Simulation summary

1. ordered In₀.₅Ga₀.₅Sb₀.₅As₀.₅ (space group R3m, rhombohedral): PBE cell volume per atom 30.1 Å^3/atom
2. ordered RuGa₀.₅Al₀.₅ (space group P4/mmm, tetragonal): PET-OMAD-S (machine-learned potential) wavenumber of the lowest-lying optical phonon at the Brillouin zone centre (negative if imaginary) 134.9 1/cm
3. (11-20) w-BN surface (space group P6₃mc, hexagonal), 12.7 Å film: PBEsol calculated band gap 3.94 eV [lab value: bulk BN (hexagonal, P63/mmc): band gap = 5.97 eV (bulk)]
4. (001) α-MoSi₂ surface (space group I4/mmm, tetragonal), 7.8 Å film: PBE WF 4.44 eV [lab value: MoSi2 (I4/mmm): work function = 4.73 eV]
5. HfNbTe4 (space group P2/m): r2SCAN+D3(BJ) N(E) within ~0.4 eV of E_F 0.514 states/eV per atom
6. ordered W₀.₅Mo₀.₅Te₂ (space group Pmma, orthorhombic): LDA (remark: doubtful) m_h* (harmonic average over directions) 1.549 m_0
7. (11-20) Nb₃VC₂ surface (space group P3m1, trigonal), 9.3 Å film: r2SCAN surface energy 3.11 J m⁻²
8. Sr2CaAsBr3 (space group P4/mmm): PBEsol electron band mass 0.38 m_0
9. (001) TiN surface, 14.9 Å film: PBE surface energy 1.28 J m⁻²
10. Ti₂VTa₂C₅ (space group R-3m, rhombohedral), Pb substitutional on Ta (Pb_Ta), 25% Pb: r2SCAN N(E) within ~0.4 eV of E_F 0.293 states/eV per atom
11. (11-20) PtCoO₂ delafossite surface, 4.2 Å film: PBEsol WF 4.78 eV
12. CsO2 (space group I4/mmm), neutral O interstitial, under -2% of biaxial strain in the (001) plane, 24-atom cell, Cs-rich: r2SCAN+SOC (remark: doubtful: it includes the strain energy of another functional's geometry) formation enthalpy 1.54 eV
13. TaMoSe₂Te₂ (space group P-6m2, hexagonal): PBE (remark: doubtful) N(E) within ~0.4 eV of E_F 0.515 states/eV per atom
14. scotlandite (PbSO₃): r2SCAN cell parameter a 4.514 Å, lattice constant b 5.345 Å, lattice parameter c 6.350 Å [lab value: a = 4.542, b = 5.333, c = 6.413 Å (single crystal, X-ray diffraction, on the paper's own axes)]
15. D023 ZrAl3 (space group I4/mmm), Ga substituting for Al (site 2 of 3), 4.17% Ga: r2SCAN N(E) within ~0.4 eV of E_F 0.243 states/eV per atom
16. 4H-SnS₂, nanosheet, 1 layer: HSE06@PBE calculated smallest direct gap 2.668 eV [lab value: bulk SnS2 (CdI2 type, P-3m1): smallest direct gap = 2.88 eV (single crystal, forbidden direct transitions, optical absorption)]
17. α-Zr (space group P63/mmc), (0001) surface, 7.7 Å film: MACE-MPA-0 (machine-learned potential) surface energy 1.45 J m⁻² [lab value: Zr (α (hcp), P63/mmc): mean surface energy = 1.9 J/m²]
18. Nb2CN (space group P-3m1), neutral N vacancy (site 2 of 2), 48-atom cell, from the pure elements: SCAN (remark: doubtful: it includes the strain energy of another functional's geometry) formation enthalpy 2.81 eV
19. CoPdNi₆Ge₄Si₄ (space group Cm, monoclinic): LDA N(E) within ~0.4 eV of E_F 0.330 states/eV per atom
20. Si₁₀GeCSn₈ (space group P1, triclinic): PET-OMat-S (machine-learned potential) G_H 33.73 GPa, E_VRH 85.38 GPa, maximum phonon frequency at Γ (simulation cell) 653.9 1/cm, alloy formation enthalpy from the Cm parent compounds Si₅GeSn₄ and Si₅CSn₄ 9.912 meV per atom, polycrystalline Poisson's ratio ν (Hill average) 0.266, v_L (polycrystal) 4.882 km s⁻¹
21. YCo₄B (space group P6/mmm, hexagonal), Ca substitutional on Y (Ca_Y) (20-fold site), 1 in 6: PBEsol energy of substitution 1.34 eV
22. PbSnSTe (space group R3m, rhombohedral), neutral antisite Sn on the S sublattice (Sn_S), 28-atom cell, from the pure elements: MACE-MPA-0 (machine-learned potential) formation enthalpy 1.58 eV
23. Cd₃SSe₂ (space group P3m1, trigonal): AM05 calculated largest gap near E_F 0.609 eV, calculated HOMO-LUMO energy gap ΔE_HL 0.609 eV
24. PdTa₂S₃Se₃ (space group Cm, monoclinic), neutral Ta vacancy (V_Ta) (next to 4 S and 3 Se), 27-atom cell: LDA N(E) within ~0.4 eV of E_F 0.242 states/eV per atom
25. MgCdSSe (space group Pmm2): PBEsol m_h* (harmonic average over directions) 0.385 m_0
26. (100) Ga₃PAs₂ surface (space group Pmn2₁, orthorhombic), 7.9 Å film: PBEsol ionization potential (IP) 5.09 eV
27. (100) CoCuSi₂ surface (space group Pmn2₁, orthorhombic), 12.0 Å film: LDA N(E) within ~0.2 eV of E_F 0.470 states/eV per atom
28. (100) ordered Sc₀.₈Al₀.₂N surface (space group C2/m, monoclinic), 4.5 Å film: optB86b-vdW WF 3.69 eV
29. MoTe₄Br (space group P-1, triclinic), Cl substitutional on Te (Cl_Te) (site 3 of 4), 1 in 16: PBE+D3(BJ) largest single-site spin moment (m_max) 0.267 μB
30. HgZnS2 (space group P3m1), (11-20) surface, 8.0 Å film: HSE06@PBE calculated band gap 2.38 eV
31. CdBrI (space group P3m1, trigonal), nanosheet, 1 layer: PBE+D3(BJ) calculated band gap 2.56 eV
32. ordered Hf₀.₂Zr₀.₈N (space group R-3m, rhombohedral), neutral Zr vacancy (V_Zr) (site 1 of 2), 30-atom cell: PBE N(E) within ~0.4 eV of E_F 0.277 states/eV per atom